Calculated properties

In the lab, GeS0.25Se0.75 (alloy, Pnma) shows a band gap of 1.27 eV (nanostructure, diffuse reflectance). With r²SCAN+rVV10, we obtain for ordered GeS0.25Se0.75 (space group Pm) a calculated band gap of 1.10 eV.
With DFT (LDA), we obtain for zinc-blende SnC (space group F-43m) a shear modulus (Hill average) of 87.59 GPa, a Young's modulus (Hill average) of 215.0 GPa, an elastic constant C11 of 206.9 GPa, an elastic constant C12 of 93.60 GPa and an elastic constant C44 of 117.3 GPa.
With DFT-PBE, we obtain for GeCTe4 (space group C2) a density of 4.630 g/cm³, a mean distance to the nearest neighbour of 2.335 Å, a lattice constant a of 12.39 Å, a lattice constant b of 6.790 Å, a lattice constant c of 10.88 Å and a β of the conventional cell of 111.2 °.
In the lab, Na5CoSO2 (P4/mmm) shows a = 4.598, c = 8.056 Å (diffraction). With DFT-PBE, we obtain for Na5CoSO2 (space group P4/mmm) a lattice constant a of 4.630 Å, a lattice constant c of 8.030 Å, a density of 2.296 g/cm³, a mean distance to the nearest neighbour of 2.210 Å, a shortest distance from Na to its first shell of neighbours of 2.266 Å and a longest distance from Na to its first shell of neighbours of 2.329 Å.
Calculations on half-Heusler LiMgBi (space group F-43m) with optB88-vdW yield a volume of 26.4 Å³ per atom.
Calculations on FeCo3 (space group Pmm2) with CHGNet 0.3.0 (machine-learned potential) yield a volume of 10.9 Å³ per atom.
Calculations on ZrTi5N6 (space group C2/m) (+1.5% uniaxial strain along [100]) with GFN1-xTB (tight binding) yield a volume of 9.3 Å³ per atom.
Calculations on ordered HgSe0.5Te0.5 (space group Amm2) with DFT-PBEsol (remark: doubtful: it includes the strain energy of another functional's geometry) yield an energy of formation of -0.06 eV per atom.
Calculations on orthorhombic perovskite NaMgF3 (+0.75% (001) biaxial strain) with DFT-r2SCAN (remark: without LO-TO splitting) yield a top optical phonon of 495 cm⁻¹.
Experimentally, KI (Fm-3m) has a static permittivity of 5.1. Calculations on KI (space group Pm-3m) with DFT (LDA) yield a static permittivity of 8.1.
With DFT-PBE, we obtain for ordered InGa0.5Al0.5O3 (space group R3) (+3% uniaxial deformation along [0001], cell otherwise fixed) a mean distance to the nearest neighbour of 1.985 Å, a shortest distance from O to its first shell of neighbours of 1.913 Å and a longest distance from O to its first shell of neighbours of 2.291 Å.
With DFT-PBEsol, we obtain for LuMnHg2 (space group P4/mmm) (-2% (100) biaxial strain) a volume of 19.8 Å³ per atom.
With DFT-PBEsol, we obtain for ordered Hf0.5Zr0.5Se2 (space group I-4m2) (remark: doubtful) an elastic constant C44 of 24.29 GPa, a Poisson's ratio (Hill average) of 0.212, a longitudinal speed of sound in a polycrystal of 3.855 km/s, a transverse speed of sound in a polycrystal of 2.331 km/s and an elastic Debye temperature of 261.4 K.
With DFT-PBE, we obtain for LiFe2ZnAs2 (space group P4mm) (+2% uniaxial strain parallel to [001]) a lowest optical phonon at the zone centre (negative if imaginary) of 113.2 cm⁻¹.
With DFT-PBEsol, we obtain for ordered Na0.5K0.5HO (space group Pm) a mean electron mass of 0.48 electron masses.
Calculations on Ba3SrNb2O9 (space group P6_3/mmc) (at 6 GPa) with revPBE yield a calculated smallest direct gap of 3.398 eV.
With DFT-PBEsol, we obtain for Ti2WPdSi4 (space group Pm) a mean distance from the Pd site to its 3 nearest neighbours of 2.451 Å.
With DFT-r2SCAN, we obtain for SnZnO2 (space group C2/m) (remark: doubtful) a hole mass (harmonic mean over directions) of 1.611 m_e.
With PBE+U, we obtain for Sr4V2Fe7O17 (space group C2) a largest spin moment on one atom of 4.290 μB.
With DFT-PBEsol, we obtain for Ba2BiTaO6 (space group P4/mmm) a volume of 15.6 Å³ per atom.
When YTaO4 (phase not stated) is measured, the density is 7.5 g/cm³ (Nb-activated phosphor). With DFT-PBE, we obtain for YTaO4 (space group C2/m) a lattice constant a of 13.58 Å, a lattice constant b of 3.995 Å, a lattice constant c of 7.171 Å, a density of 5.947 g/cm³, a mean distance to the nearest neighbour of 1.984 Å and a β of the conventional cell of 106.6 °.
Calculations on ordered AlP0.75As0.25 (space group Amm2) with DFT-r2SCAN yield a lattice constant a of 3.910 Å, a lattice constant b of 7.818 Å, a lattice constant c of 11.05 Å, a density of 2.712 g/cm³, a mean distance to the nearest neighbour of 2.382 Å and a shortest distance from P to its first shell of neighbours of 2.369 Å.
With RPBE, we obtain for ZnSn3 (space group P6_3/mmc) (remark: doubtful: it includes the strain energy of another functional's geometry) an energy of formation of 0.16 eV per atom.
With MACE-MPA-0 (machine-learned potential), we obtain for PbBi5 (space group P-62m) (at 1.5 GPa) a volume of 30.9 Å³ per atom.